First-principles data

Within HSE06 hybrid DFT, Na2Ni2Pd3S6 (Immm) is found to have a computed band gap of 1.13 eV.

Cs₄Pb₂Sn₇ (Imm2) was studied in r2SCAN meta-GGA, where its density equals 4.87 g/cm³, its energy above competing phases equals 0 meV/atom and its cohesive energy equals 2.70 eV/atom.

Within r²SCAN+U, Cr3F8 (C2/m) is found to have a largest atomic moment of 3.01 μB, a magnetisation of 0.00 T and a lead of parallel spins over the best other order of -3 meV per magnetic atom.

Within r²SCAN+U+rVV10, Co₂TiO₄ (Imma) is found to have a magnetic moment of 0.00 μB per atom.

La₃Ac₃Sb₂Se₆ (R3) was studied in HSE06 hybrid DFT, where its computed band gap equals 1.15 eV.

Within r²SCAN+U, CaUF₆ (P4₂/m) is found to have a formation energy of -4.10 eV per atom.

In the lab, RhSb3 (Im-3) shows a volume of 24.59 Å³/atom (diffraction). Within r²SCAN+rVV10, skutterudite RhSb₃ is found to have a volume of 24.9 Å³ per atom.

Within HSE06 hybrid DFT, Cs₂PbSnBi₂ (P3m1) is found to have a computed band gap of 0.37 eV.